We ran GGA-PBE on farringtonite Mg3P2O8 (No. 14) and found that its a-axis length is 5.116 angstrom, its b lattice parameter is 8.321 angstrom, its c is 8.941 angstrom, its ρ is 2.661 g/cc, its mean NN distance is 1.655 angstrom and its angle between the a and c axes of the conventional cell is 120.5 degrees. Experiment gives it a = 5.079 Å (298 K, powder XRD, on the paper's own axes) and a density of 2.76 g/cm³ (farringtonite, calculated from X-ray cell).
When monoclinic Ir2NbHfO8 (No. 12) (uniaxially strained by +1% along [001]) is calculated with SCAN, the D(E) averaged from about 0.4 eV below to about 0.4 eV above EF is 0.272 states/eV per atom.
When tetragonal Mn2CdO4 (No. 88) is calculated with GGA-PBEsol (remark: not the ground state), the volume per atom is 11.8 Å3/atom.
We ran GGA-PBE on LiCuO (Cmcm) and found that its total-energy difference E − E_Cmme is -42.02 meV/atom.